Simulation summary

compound  symmetry  case  functional  remark  result  expt.
GaB$_3$N$_3$P  Cm, #8  -  MACE-MPA-0+D3(BJ) (machine-learned potential)  -  G$_{Hill}$ 45.60 GPa; isotropic Young's modulus in the Voigt–Reuss–Hill (VRH) scheme 115.6 GPa; Poisson's ratio from the Hill-averaged bulk and shear moduli 0.267  -
hafnium niobium carbide Hf$_3$NbC$_4$  Pm$\bar{3}$m, #221  at 4 GPa  DFT (r2SCAN)  doubtful  Fermi-level density of states 0.175 states/eV per atom  -
chromium cobalt bromide CrCoBr$_4$  Cmmm, #65  at 6 GPa  DFT (PBE)  -  near-Fermi-level density of states (DOS, window half-width ≈ 0.2 eV) 0.535 states/eV per atom; electron spin polarization in an energy window around E$_F$ 98.93 %; maximum local spin moment 2.807 μ_B  -
Al4Se3S  P3m1  -  PBE+D3(BJ)  -  theoretical lowest direct bandgap 2.238 eV  -
β-NaFeO2-type ZnGeN$_2$  -  +3% biaxial strain in the (001) plane  DFT (LDA)  -  theoretical lowest direct bandgap 1.716 eV  unstrained ZnGeN2 (Pna21): band gap 3.2 eV (powder, diffuse reflectance at room temperature)
MnFe2Pt4Ni5  Pmm2  +1% biaxial strain in the (100) plane  DFT (LDA)  -  maximum distance from Fe to its first-shell neighbors 2.696 Å; strain perpendicular to the (100) plane -1.210 %  -
ordered Ga$_{0.5}$Al$_{0.5}$N  P3m1, #156  -  PBE0@PBE  -  theoretical lowest direct bandgap 4.380 eV  -
indium gallium aluminum nitride InGa$_4$AlN$_6$  Cm, #8  +2% biaxial strain in the (010) plane  GFN1-xTB (tight binding)  -  V/N 13.9 Å3/atom  -
fcc Ni  -  no spin  DFT (r2SCAN)  doubtful: the average over energy may be far from the value at the Fermi level itself, and can even change the other way  near-Fermi-level density of states (DOS, window half-width ≈ 0.4 eV) 2.051 states/eV per atom  -
magnesium oxide MgO  Fm$\bar{3}$m, #225  -  DFT (PBE)  -  V/N 9.6 Å3/atom  volume 9.34 Å³/atom (300 K, diffraction)
GeBr2  -  sheet  HSE06@PBE  -  ionisation energy 6.89 eV  -
scandium copper aluminum oxide ScCu$_2$AlO$_4$  P$\bar{3}$m1, #164  -  DFT (r2SCAN)  -  G$_{Hill}$ 60.39 GPa; isotropic Young's modulus in the Voigt–Reuss–Hill (VRH) scheme 161.3 GPa; second-order elastic constant C$_{11}$ 239.9 GPa; second-order elastic constant C$_{12}$ 83.51 GPa; second-order elastic constant C$_{13}$ 105.2 GPa  -